When LiSbSe2 (R-3m) is calculated with SevenNet-0 (machine-learned potential), the volume is 23.6 A^3/atom.
When Ca6TiO8 (Fm-3m) is calculated with SevenNet-0 (machine-learned potential), the bulk modulus B is 102 GPa.
When ordered InSe0.5S0.5 (R3m) is calculated with PET-MAD-S 1.6+D3(BJ) (machine-learned potential), the formation energy per atom is -0.71 eV/atom.
We ran DFT-LDA on siderite (FeCO3) (remark: not the ground state) and found that its maximum local spin moment is 3.467 Bohr magnetons. As measured, FeCO3 (R-3c) has an ordered moment of 5 μB (calcite type, for Fe, neutron diffraction).
We ran DFT (PBE) on NaMgAs (P4/nmm) (+1.2% (001) biaxial strain) and found that its a is 4.472 Å, its unit-cell parameter c is 7.122 Å, its density ρ is 2.849 g cm⁻³, its ⟨d_NN⟩ is 2.801 Å, its shortest Mg–X distance (X in the first shell) is 2.712 Å and its largest Mg–ligand distance in the first coordination shell is 2.712 Å. In experiments on unstrained NaMgAs (P4/nmm), a = 4.417, c = 7.13 Å (diffraction).
When AgAlS2 (P3m1) is calculated with PBE0, the computed E_g is 3.44 eV. Experimentally, AgAlS2 (chalcopyrite, I-42d) has a band gap of 3.13 eV.
When h-BN (P63/mmc) (-2.4% uniaxial strain along [1-100], other dimensions held) is calculated with non-SCC DFTB+LJ (tight binding), the computed E_g is 3.49 eV. Experimentally, unstrained BN (hexagonal, P63/mmc) has a band gap of 6.4 eV (approximate).
When ordered Hf1.5Zr0.5TaN3 (C2) (uniaxial strain ε = +2.4% along [001]) is calculated with PW91, the density of electronic states g(E) within roughly 0.4 eV on either side of the Fermi level is 0.348 states/eV per atom.
When ordered MnGa0.5Al0.5Ge (P4mm) is calculated with DFT (PBE), the DOS at the Fermi level is 0.658 states/eV per atom, the spin polarization near the Fermi level is -49.37 % and the maximum local spin moment is 1.892 Bohr magnetons.
When ordered HfS1.5Se0.5 (P3m1) is calculated with optB88-vdW, the volume is 23.3 A^3/atom.
When CsRbMn2F8 (P4/nmm) is calculated with PBE+U, the magnetic moment per atom is 0.67 μB per atom.
When Cd5HgS6 (Cm) is calculated with Stillinger-Weber (force field), the volume is 24.9 A^3/atom.